Simulation summary

Q: What does PET-OMat-S (machine-learned potential) give for Mo₃Co₂Ni in P6̄m2?
A: The ΔE_f is 0.18 eV atom⁻¹.

Task: estimate the MS-PBEl result for Nb₃TaC₃ in R3m.
Answer: calculated band gap 0.00 eV

Task: estimate the HSE06 result for Cd2GePbP4 in I-4 (on the lattice of Zn2GePbP4).
Answer: calculated band gap 1.40 eV

Q: What does rev-vdW-DF2 give for YScAu2Sn2 in P3m1 (remark: doubtful: the average over energy may be far from the value at the Fermi level itself, and can even change the other way)?
A: The density of electronic states g(E) within roughly 0.2 eV on either side of the Fermi level is 0.231 states/eV per atom.

Q: What does HSE06 give for HfZrNi₂Au in Cmmm?
A: The density of electronic states g(E) within roughly 0.2 eV on either side of the Fermi level is 0.341 states/eV per atom.

Q: What does r²SCAN give for Mn4FePtNi4 in P4mm?
A: The total magnetic moment per atom is 2.17 μ_B/atom.

Task: estimate the PET-OMat-S (machine-learned potential) result for Ge6O in P-31m.
Answer: lowest zone-center optical phonon frequency (negative if imaginary) -203.8 cm^-1

Task: estimate the MACE-MPA-0 (machine-learned potential) result for IrNi₄Ag in P3m1 (remark: without LO-TO splitting).
Answer: highest Γ-point phonon frequency 260 cm^-1

Task: estimate the PBEsol result for C15 ZrFe₂.
Answer: V/N 13.8 A^3/atom
When it is measured, the volume is 14.83 Å³/atom (diffraction).

Task: estimate the HSE06 result for Sb₆MoO₁₂ in R3̄.
Answer: crystal density 5.175 g/cm³, ⟨d_NN⟩ 1.947 Å, unit-cell parameter a 11.03 Å, cell parameter along the c axis 9.306 Å and average Sb-site bond length (6 nearest neighbors) 2.561 Å

Q: What does BEEF-vdW give for BaRuAs in P4/nmm?
A: The V/N is 29.3 A^3/atom.

Q: What does HSE06+D3 give for HfSe₂I₂ in P1̄?
A: The unit-cell parameter a is 7.259 Å, the cell length b is 7.289 Å, the cell parameter along the c axis is 7.956 Å, the crystal density is 5.997 g/cm³ and the ⟨d_NN⟩ is 2.637 Å.

Task: estimate the PBEsol result for Cr₂HfZr₂S₈ in C2/m.
Answer: average Cr-site bond length (5 nearest neighbors) 2.374 Å

Q: What does r2SCAN+rVV10 give for CI₃F in Pnma (pressure: 6 GPa) (remark: doubtful)?
A: The electron band mass is 1.08 m_0.

Task: estimate the WC result for NaO in Cmce.
Answer: calculated smallest direct gap 2.731 eV

Q: What does OFR2 give for CoRh in Pnma (remark: doubtful: it includes the strain energy of another functional's geometry)?
A: The ΔE_f is 0.08 eV atom⁻¹.